Zr$_{2}$TiCu (P4/mmm, #123) | SOGGA | volume: 18.0 Å³ per atom
sulfurous anhydride (P2$_{1}$2$_{1}$2$_{1}$, #19) | rVV10 (remark: doubtful: two programs disagree under rVV10) | volume: 17.0 Å³ per atom [observed: SO2 (Aea2): volume 18.45 Å³/atom (143 K, diffraction)]
LaAgNiZn (R3m, #160) | DFT (PBEsol) | volume: 19.6 Å³ per atom
Hg3ZnTe4 (Amm2), at 2 GPa | Stillinger-Weber (force field) | volume: 31.0 Å³ per atom